DFT results

Calculations on GeReSeS2 in P21/c, #14 with HSE06 hybrid DFT yield a theoretical minimum direct band gap of 1.04 eV and a theoretical Eg^SOC of 0.84 eV. With HSE06 hybrid DFT, we obtain for MgZnSnSiAs4 in I-4, #82 a theoretical minimum direct band gap of 1.63 eV. With r2SCAN+U, we obtain for Fe3TiO6 in Pna21 a theoretical minimum direct band gap of 1.31 eV. Calculations on YCrO3 in Pnma with r2SCAN+U yield a theoretical minimum direct band gap of 3.05 eV. With HSE06 hybrid DFT, we obtain for P2S7 in P21/c, #14 a theoretical minimum direct band gap of 3.00 eV. With HSE06 hybrid DFT, we obtain for Rb3S2F in P63/m, #176 a theoretical minimum direct band gap of 3.18 eV and a theoretical Eg^SOC of 2.82 eV. With r2SCAN+rVV10, we obtain for Mg3NTe2 in Cm, #8 a theoretical minimum direct band gap of 0.39 eV. With HSE06 hybrid DFT, we obtain for Sr2MgRhO6 in I4/m a theoretical minimum direct band gap of 1.12 eV, a density of 5.49 g/cm3 and an energy relative to competing phases of 51 meV/atom. With HSE06 hybrid DFT, we obtain for GaGe2As in R3m, #160 a theoretical minimum direct band gap of 0.89 eV. With r2SCAN+rVV10, we obtain for ScIn3S6 in P-31m, #162 a theoretical minimum direct band gap of 2.05 eV. Calculations on Rb3Au3Bi2 in R-3m, #166 with r2SCANh yield a theoretical minimum direct band gap of 1.82 eV, a theoretical Eg^SOC of 1.44 eV, a density of 7.59 g/cm3 and an energy relative to competing phases of -23 meV/atom. With r2SCAN meta-GGA, we obtain for Y6O8(O2) in C2/m, #12 a theoretical minimum direct band gap of 4.46 eV. With HSE06 hybrid DFT, we obtain for Ruddlesden–Popper Sr3Fe2O5F2 a theoretical minimum direct band gap of 3.69 eV. With r2SCAN+U, we obtain for Cu5MnO4 in Immm a theoretical minimum direct band gap of 0.56 eV. Calculations on Fe2InIrO6 in P-3m1, #164 with HSE06 hybrid DFT yield a theoretical minimum direct band gap of 1.28 eV. With HSE06 hybrid DFT, we obtain for α-Sr3(PO4)2 in R-3m a theoretical minimum direct band gap of 7.61 eV. With r2SCAN+U+rVV10, we obtain for CoInTeO5 in P1, #1 a theoretical minimum direct band gap of 2.19 eV. Calculations on Ag6Au2Te3S in C2, #5 with HSE06 hybrid DFT yield a theoretical minimum direct band gap of 0.71 eV. Calculations on NaTa3O6 in Immm, #71 with r2SCANh yield a theoretical minimum direct band gap of 0.88 eV, a density of 9.35 g/cm3 and an energy relative to competing phases of -19 meV/atom. With r2SCAN meta-GGA, we obtain for Cu5InO4 in C2/c, #15 a theoretical minimum direct band gap of 0.52 eV. Calculations on ScBeAlC2 in P3m1, #156 with HSE06 hybrid DFT yield a theoretical minimum direct band gap of 2.45 eV. With r2SCAN meta-GGA, we obtain for SrZnTe2 in Pmn21, #31 (without spin polarization) a theoretical minimum direct band gap of 1.36 eV. Calculations on LaNbO3 in P-1 with r2SCAN meta-GGA yield a theoretical minimum direct band gap of 0.47 eV. With HSE06 hybrid DFT, we obtain for Li5PS4Cl2 in Amm2 a theoretical minimum direct band gap of 3.96 eV. Calculations on LiLu(NO3)4 in P1, #1 with HSE06 hybrid DFT yield a theoretical minimum direct band gap of 5.34 eV, a density of 2.41 g/cm3 and an energy relative to competing phases of -2 meV/atom. With r2SCANh, we obtain for FeVO4 (ferric vanadate) in Cc, #9 a theoretical minimum direct band gap of 2.66 eV, a density of 4.57 g/cm3 and an energy relative to competing phases of 66 meV/atom. As measured, FeVO4 (P-1) has an optical gap of 2.1 eV and a density of 3650 kg/m³. With HSE06 hybrid DFT, we obtain for WO3 (tungsten(VI) oxide) in P31c, #159 a theoretical minimum direct band gap of 3.71 eV and a theoretical Eg^SOC of 3.49 eV. As measured, WO3 (P21/c) has a smallest direct gap of 3.5 eV (direct optical gap, photoelectrochemical) and a band gap of 2.6 eV (n-type). With HSE06 hybrid DFT, we obtain for BaPrZnSbO6 in Pc, #7 (remark: 4f levels left out) a theoretical minimum direct band gap of 4.01 eV and a theoretical Eg^SOC of 4.00 eV. With r2SCAN+rVV10, we obtain for TaCN3 in Pnma, #62 a theoretical minimum direct band gap of 2.00 eV. With HSE06 hybrid DFT, we obtain for Zn4B6O13 in I-43m, #217 a theoretical minimum direct band gap of 5.62 eV, a density of 4.26 g/cm3 and an energy relative to competing phases of -31 meV/atom. Experimentally, Zn4B6O13 (I-43m) has a band gap of 5.71 eV (UV cutoff edge in transmission). With HSE06 hybrid DFT, we obtain for Al12W5O33 in C2/m, #12 a theoretical minimum direct band gap of 1.85 eV and a theoretical Eg^SOC of 1.84 eV. With HSE06 hybrid DFT, we obtain for Li3NbO4 (lithium orthoniobate) in C2/m, #12 a theoretical minimum direct band gap of 5.48 eV.